Computed values

Q: What does HSE06 give for Li8Ta2O9 [P-1]?
A: The theoretical energy gap is 5.59 eV.

Task: estimate the HSE06 result for CsRbPdCl4 (cesium rubidium palladium chloride) [Pmmm].
Answer: theoretical energy gap 3.28 eV

Task: estimate the HSE06 result for RbTl2MgF5 (rubidium thallium magnesium fluoride) [Immm].
Answer: theoretical energy gap 4.59 eV

Task: estimate the HSE06 result for Sm2Cu(SO4)2(TeO3)2 [P-1] (remark: 4f levels left out).
Answer: theoretical energy gap 4.35 eV

Task: estimate the HSE06 result for Mn3PaSe6 (manganese protactinium selenide) [R3].
Answer: theoretical energy gap 0.00 eV

Q: What does HSE06 give for K4Nb2O7 [C2/m]?
A: The theoretical energy gap is 5.53 eV.

Task: estimate the r2SCAN+rVV10 result for CoSb2O3At2 [P-1].
Answer: theoretical energy gap 1.81 eV

Task: estimate the HSE06 result for CuScS2 (copper scandium sulfide) [C2/m].
Answer: theoretical energy gap 1.98 eV
In the lab, CuScS2 (P3m1) shows a band gap of 1.8 eV (optical absorption).

Task: estimate the HSE06 result for Sr3PdGa10O20 (strontium palladium gallium oxide) [C2/m].
Answer: theoretical energy gap 3.83 eV

Q: What does HSE06 give for Ca2MnTaO6 (calcium manganese tantalum oxide) [P21/c]?
A: The theoretical energy gap is 1.90 eV.

Q: What does HSE06 give for Tl3CuCd2F9 (thallium copper cadmium fluoride) [C2/m]?
A: The theoretical energy gap is 4.12 eV.

Q: What does r²SCAN give for Zr3Co8Cu [R3m]?
A: The theoretical energy gap is 0.00 eV.

Q: What does HSE06 give for Co7Ni2Ir intermetallic [C2/m]?
A: The theoretical energy gap is 0.00 eV.

Task: estimate the HSE06 result for Rb3La2YS6 [C2/m].
Answer: theoretical energy gap 3.40 eV

Task: estimate the GW (G₀W₀@r2SCAN) result for kieserite-type NiSeO4·H2O.
Answer: theoretical energy gap 5.67 eV

Q: What does HSE06 give for Ba2SiS4 [Pnma]?
A: The theoretical energy gap is 4.08 eV.

Task: estimate the HSE06 result for AcSbO2Se [Cmcm].
Answer: theoretical energy gap 3.09 eV

Q: What does r²SCAN give for TiRhPtAu intermetallic [I-4m2]?
A: The theoretical energy gap is 0.00 eV.

Q: What does HSE06 give for Li2HgGeF8 [C2/m]?
A: The theoretical energy gap is 4.93 eV.

Task: estimate the HSE06 result for BaO [P63/mmc].
Answer: theoretical energy gap 3.49 eV
As measured, BaO (Fm-3m) has a band gap of 4.2 eV (single crystal).

Task: estimate the HSE06 result for C12H13NO3S [P21].
Answer: theoretical energy gap 4.88 eV

Task: estimate the HSE06 result for NaPrTiO4 [P4/nmm] (remark: 4f levels left out).
Answer: theoretical energy gap 4.27 eV

Q: What does r²SCAN give for Ni14GaP (nickel gallium phosphide) [P4/mmm]?
A: The theoretical energy gap is 0.00 eV.

Task: estimate the HSE06 result for PbBiS2F [P4/nmm].
Answer: theoretical energy gap 1.46 eV